Computed values

Q: What does HSE06@PBE give for the (010) surface of monoclinic ZrO2 (P21/c) (10.5 Å film)?
A: The computed E_g is 3.5 eV.
As measured, bulk ZrO2 (P21/c) has a band gap of 5.5 eV.

Q: What does PBE0@PBE give for an atomically thin sheet of ordered In0.5Ga0.5Se (P-3m1) (3 monolayers)?
A: The computed E_g is 2.0 eV.

Q: What does MACE-MPA-0 (machine-learned potential) give for the (11-20) surface of Li2AuAlAs2 (R3m) (4.3 Å film)?
A: The surface energy per unit area is 0.3 J m⁻².

Task: estimate the PBEsol result for pyrite-type ZnS2.
Answer: computed min. direct gap 1.388 eV

Q: What does PBE give for stumpflite (PtSb)?
A: The density of states N(E) averaged over approximately E_F ± 0.2 eV is 0.477 states/eV per atom.

Task: estimate the PBE result for As substituting for S in wurtzite CdS (P63mc) (1 in 18).
Answer: net spin magnetic moment per cell 1 Bohr magnetons and max. atomic spin moment m_s 0.242 Bohr magnetons

Q: What does HSE06 give for Al1 N3 Sc2 (Immm)?
A: The computed E_g is 1.6 eV.

Task: estimate the MACE-MPA-0 (machine-learned potential) result for PaSb2 (P4/nmm).
Answer: B_0 81 GPa